Q: What does r2SCAN give for a nanosheet of molybdenum(IV) selenide (MoSe2) (double layer, interlayer rotation 180°, Se at the Mo top site)?
A: The calculated band gap is 1.23 eV.

Task: estimate the PET-MAD-S 1.6 (machine-learned potential) result for monoclinic AlGaNP (Pm) (superlattice with 1/1 periodicity).
Answer: atomic volume 15.2 A^3/atom

Q: What does PBEsol give for monoclinic ordered Ge0.5Sn0.5O2 (P21/m)?
A: The heat of formation is -1.65 eV atom⁻¹.

Q: What does r2SCAN give for tetragonal TcNi (P4/mmm) (superlattice with 1/1 periodicity)?
A: The electronic density of states near the Fermi level (within about 0.4 eV) is 1.101 states/eV per atom, the unscreened plasma energy averaged over polarisation directions is 7.374 eV, the ab-plane unscreened plasma frequency is 7.711 eV, the c-axis Drude plasma frequency is 6.647 eV, the ρ0λ averaged over transport directions is 4.638 10⁻¹⁶ Ω m² and the (ρλ)_ab is 4.493 10⁻¹⁶ Ω m².

Task: estimate the PBEsol result for Pd2SiGe (Pmc21) (3 + 3 superlattice).
Answer: electronic density of states near the Fermi level (within about 0.4 eV) 0.259 states/eV per atom

Task: estimate the MACE-MPA-0 (machine-learned potential) result for orthorhombic AuAgInSn (Pmm2) (superlattice with 1/1 periodicity) (remark: doubtful: it relaxed to a cell whose proportions differ from the given one's by over 8%).
Answer: heat of formation -0.09 eV atom⁻¹

Q: What does HSE06 give for MgZnO2 (Pmc21)?
A: The calculated band gap is 3.84 eV.
Experiment gives Mg0.5Zn0.5O (alloy) a band gap of 4.5 eV (film).

Q: What does r2SCAN give for a nanosheet of molybdenum(IV) telluride (MoTe2) (parallel-stacked bilayer, Te on top of Te)?
A: The ionisation energy is 4.99 eV.

Task: estimate the r²SCAN+rVV10 result for a nanosheet of WSeTe (double layer, interlayer rotation 180°, Te at the Se top site) (remark: doubtful).
Answer: ionisation energy 5.51 eV

Task: estimate the PBEsol result for Sn2SeS3 (C2).
Answer: heat of formation -0.30 eV atom⁻¹

Task: estimate the PBE result for rhombohedral Cs2WBr3Cl3 (R3m) (superlattice with 1/1 periodicity).
Answer: heat of formation -1.28 eV atom⁻¹

Q: What does PBE give for tetragonal Ti4CoNiCu2 (P4mm) (superlattice with 1/1 periodicity)?
A: The magnetic moment per atom is 0.14 μB/atom.

Q: What does PBE+D3(BJ) give for a nanosheet of moly disulfide (MoS2) (parallel-stacked bilayer, S on top of S)?
A: The ionisation energy is 5.70 eV.

Task: estimate the PBEsol result for monoclinic ordered Na0.5Li0.5AsSe2 (Cm) (superlattice with 1/1 periodicity).
Answer: atomic volume 22.4 A^3/atom

Q: What does GW (G0W0 from PBE) give for bulk Janus 3R-MoSSe?
A: The calculated band gap is 0.99 eV.
Experiment gives MoSSe (P3m1) an optical gap of 1.68 eV (film, 1 layer, photoluminescence).

Task: estimate the r2SCAN result for a nanosheet of niobium(IV) sulfide (NbS2) (bilayer, 180° twist, S above a hollow site).
Answer: work function Φ 6.24 eV